Compound  Symmetry  System  measured  Functional  Calculated energy band gap [eV]
α-cristobalite GeO2  P41212  (001) surface, 9.0 Å film  bulk GeO2 (amorphous): optical gap 5.63 eV  PBE0@PBE  4.81
CoPt2Ni  Pmmm  (110) surface plane, 6.4 Å film  -  PW91  0.00
Sc2Ni2SnTe  R3m  -  -  GGA-PBEsol  0.19
In2GaAl2As5  Cm  -  -  HSE06@PBE  1.29
BSb  F-43m  (110) surface, 7.4 Å film  -  RPBE  0.39
Al2S3  R-3c  (10-11) surface plane, 7.5 Å film  bulk Al2S3 (P61): band gap 4.1 eV  r2SCAN+D4  3.14
rhombohedral Sb  -  (10-11) surface plane, 18.0 Å film  bulk Sb (amorphous): band gap 0.1 eV  PBE+D3(BJ)  0.00
Al5InAs3P3  P1  -  -  HSE  2.16
ZrTiSi2  -  slab cut parallel to the (100) plane, about 8 Å thick (on the ordered crystal's own axes), with Ni for the outermost Ti  -  GGA-PBE  0.00
In2Al3GaN6  Cm  -  -  GGA-PBE  1.54
Al6As5P  P31m  -  -  HSE  2.46
Nb3In  Pm-3n  -  band gap 0 eV (a metal, no gap)  MS2  0.00
NaAgClBr  R3m  (11-20) surface plane, 6.1 Å film  -  HSE06@PBE  3.87
zinc-blende InSb  F-43m  (110) surface, 11.5 Å film  bulk InSb (ZnS type, F-43m): band gap 0.17 eV (298 K)  GGA-PBEsol  0.56
ZrTiN2  P-6m2  (11-20) surface plane, 6.1 Å film  -  GGA-PBE  0.00
Sb2S3  -  atomically thin sheet  -  HSE06@PBE  1.72